First-principles data

compound, symmetry, case, experiment, theory, average volume per atom [A^3/atom]
Sr₂CuO₂Br₂, "I4/mmm, No. 139", uniaxially strained by +1.5% along [001], unstrained Sr2CuO2Br2 (I4/mmm): volume 19.50 Å³/atom (diffraction), r²SCAN+D3(BJ), 19.7